DFT results

Formula & Symmetry & System & Functional & Remark & Result & expt. \\
\hline
Al3PAs2 & Imm2, orthorhombic & biaxially strained by +1.5% in the (001) plane & r2SCAN & - & computed E_g (direct) 1.972 eV & - \\
Ni2LaCaAs2 & P-3m1, trigonal & - & MS2 & - & density of states within about 0.2 eV of the Fermi energy 0.369 states/eV per atom & - \\
K3NbO4 & Imm2 & - & r2SCAN0 & - & computed band gap E_g 5.25 eV & - \\
Mo2CaO4 & I4_1/amd, tetragonal & - & LDA & - & net magnetization 0.00 μ_B/atom & - \\
CdAg2GeCl6 & R3, rhombohedral & - & r2SCAN & - & electron effective mass 0.85 m₀ & - \\
CsPSSe2 & Immm & -1.6% uniaxial strain along [100] & PBEsol & - & computed E_g (direct) 1.089 eV & - \\
SO2 & Pmc21 & - & PET-OMat-S+D3(BJ) (machine-learned potential) & - & mean atomic volume 14.2 Å³ per atom & SO2 (Aea2): volume = 18.45 Å³/atom (143 K, diffraction) \\
WAl2O6 & P-31m, trigonal & at a pressure of 2.5 GPa & r2SCAN & - & lowest ω_opt(Γ) (< 0 if imaginary) 268.0 cm⁻¹; κ_l,avg (300 K) 25.76 W/m-K; lattice contribution to the thermal conductivity normal to the c axis at 300 K 24.14 W/m-K; c-axis phonon thermal conductivity κ_ph at T = 300 K 29.00 W/m-K; orientation-averaged phonon thermal conductivity at 300 K for isotopically pure material 26.06 W/m-K & - \\
Nb3CN2 & Amm2 & - & MACE-MPA-0 (machine-learned potential) & - & enthalpy of formation -0.66 eV per atom & - \\
CoRuLaAs2 & I-4m2, tetragonal & - & HSE12+SOC & - & mean atomic volume 17.9 Å³ per atom & - \\
ordered Hf0.5Zr0.5As0.5P0.5 & P6_3mc, hexagonal & - & r2SCAN & - & room-temperature resistivity 25.9 μΩ cm & - \\
TiAg3F7 & R3m, rhombohedral & -2% [11-20] uniaxial strain & PBEsol & - & ε_s 11.1 & - \\
ordered V2Ge0.5Si0.5N & P-6m2, hexagonal & - & HSE06 & - & density of states within about 0.2 eV of the Fermi energy 0.644 states/eV per atom & - \\
ordered NaCaAs0.75P0.25 & P-43m, cubic & - & r2SCAN & - & ε_s 9.4 & - \\
ordered Zr0.5Ti0.5Br4 & P2, monoclinic & - & r2SCAN+D3(BJ) & without LO-TO splitting & highest phonon wavenumber at q = 0 (without LO–TO splitting) 340 cm⁻¹ & - \\
LuFrO2 & P6_3/mmc, hexagonal & - & r2SCAN & - & density ρ 9.674 g/cm^3; avg. NN distance r_NN 2.505 Å; cell length a 3.509 Å; lattice parameter c 13.84 Å; avg. NN distance at the O site (3 neighbors) 2.299 Å & - \\